Band gap: theory against experiment

Hg3ZnS2Cl4 (P63mc)
- calculated, r2SCAN meta-GGA: 2.80 eV
- expt.: 2.65 eV (optical gap, hexagonal)

Ba2CdTeO6 (I4/m)
- calculated, r²SCAN+rVV10: 2.00 eV
- calculated, HSE06 hybrid DFT: 3.02 eV
- expt.: 3.3 eV (powder, diffuse reflectance)

GaSe (R3m)
- calculated, HSE06 hybrid DFT: 2.28 eV
- expt.: 2.0 eV

NdAuAl4Ge2 (R-3m)
- calculated, DFT (PBE): 0.00 eV
- expt.: 0 eV (metallic, no gap)

Ba2As2Se5 (P21)
- calculated, r2SCAN meta-GGA: 1.33 eV
- calculated, GW (G0W0 from HSE06): 2.07 eV
- calculated, HSE06 hybrid DFT: 1.65 eV
- calculated, r²SCAN+rVV10: 1.24 eV
- expt.: 1.45 eV (monoclinic Ba2As2Se5 type, powder, diffuse reflectance)

rock-salt YS
- calculated, HSE06 hybrid DFT: 0.00 eV
- calculated, rev-vdW-DF2: 0.00 eV
- calculated, GW (G0W0 from PBE): 0.00 eV
- calculated, r2SCAN meta-GGA: 0.00 eV
- calculated, vdW-DF-cx: 0.00 eV
- calculated, DFT (PBEsol): 0.00 eV
- calculated, DFT-LDA: 0.00 eV
- calculated, DFT (PBE): 0.00 eV
- expt.: 0 eV (a metal, no gap)

gamma-WO3
- calculated, r2SCAN meta-GGA: 2.02 eV
- calculated, mBJ: 2.10 eV
- calculated, DFT (PBEsol): 1.34 eV
- calculated, GW (G0W0 from r²SCAN): 2.70 eV
- calculated, DFT (PBE): 1.28 eV
- calculated, B3LYP: 3.02 eV
- calculated, HSE06 hybrid DFT: 2.90 eV
- calculated, DFT-LDA: 1.18 eV
- expt.: 2.6 eV

MoAlB MAB phase
- calculated, DFT (PBE): 0.00 eV
- calculated, r²SCAN+rVV10: 0.00 eV
- calculated, r2SCAN meta-GGA: 0.00 eV
- calculated, rev-vdW-DF2: 0.00 eV
- calculated, vdW-DF2: 0.00 eV
- calculated, HSE06 hybrid DFT: 0.00 eV
- calculated, DFT (PBEsol): 0.00 eV
- calculated, vdW-DF: 0.00 eV
- expt.: 0 eV (metallic, no gap)

LuNiBC (P4/nmm)
- calculated, r²SCAN+rVV10: 0.00 eV
- calculated, DFT (PBE): 0.00 eV
- calculated, DFT-LDA: 0.00 eV
- calculated, r2SCAN meta-GGA: 0.00 eV
- calculated, DFT (PBEsol): 0.00 eV
- expt.: 0 eV (a metal, no gap)

CeIrGe3 (I4mm)
- calculated, v2-sregTM: 0.00 eV
- calculated, PBEsol+SOC: 0.00 eV
- calculated, DFT-LDA: 0.00 eV
- calculated, HISS: 0.00 eV
- calculated, DFT (PBEsol): 0.00 eV
- calculated, r2SCAN meta-GGA: 0.00 eV
- calculated, MS1: 0.00 eV
- calculated, HSE06 hybrid DFT: 0.00 eV
- expt.: 0 eV (a metal, no gap)

UIr2Zn20 (Fd-3m)
- calculated, r2SCAN meta-GGA: 0.00 eV
- expt.: 0 eV (a metal, no gap)

WS2 (P63/mmc)
- calculated, PBE0: 2.10 eV
- calculated, GW (G0W0 from LDA): 1.35 eV
- calculated, HSE06 hybrid DFT: 1.42 eV
- calculated, DFT (PBE): 0.88 eV
- calculated, GFN1-xTB (tight binding): 1.85 eV
- calculated, r2SCAN meta-GGA: 0.99 eV
- calculated, DFT (PBEsol): 0.83 eV
- calculated, GW (G0W0 from PBEsol): 1.34 eV
- expt.: 1.35 eV (2H, single crystal, 300 K, indirect, optical absorption)

claudetite (As2O3) (P21/c)
- calculated, DFT (PBE): 4.08 eV
- calculated, r2SCAN meta-GGA: 4.33 eV
- calculated, HSE06 hybrid DFT: 5.02 eV
- calculated, DFT-LDA: 3.65 eV
- calculated, DFT (PBEsol): 3.81 eV
- calculated, PBE0: 6.12 eV
- calculated, HLE17, on the r²SCAN+rVV10 structure: 4.61 eV
- calculated, r²SCAN0, on the r²SCAN+rVV10 structure: 6.01 eV
- expt.: 4.0 eV (monoclinic)

LiEuAsS3 (P21/c)
- calculated, HSE06 hybrid DFT: 1.22 eV
- calculated, r2SCAN meta-GGA: 0.00 eV
- expt.: 2.0 eV

r-BS (R-3m)
- calculated, PBE0: 3.67 eV
- calculated, SG4: 1.78 eV
- calculated, r2SCAN meta-GGA: 2.56 eV
- calculated, HSE06 hybrid DFT: 2.95 eV
- calculated, GW (G0W0 from r²SCAN): 3.44 eV
- calculated, optB88-vdW: 2.07 eV
- calculated, rev-vdW-DF2: 1.95 eV
- calculated, DFT-LDA: 1.75 eV
- expt.: 3.1 eV (optical gap, rhombohedral (r-BS), powder, absorption onset at 400 nm, p-type, UV-vis absorption)

rhombohedral Y2Co17
- calculated, DFT (PBE): 0.00 eV
- calculated, r2SCAN meta-GGA: 0.00 eV
- expt.: 0 eV (Th2Zn17 type, metallic, no gap)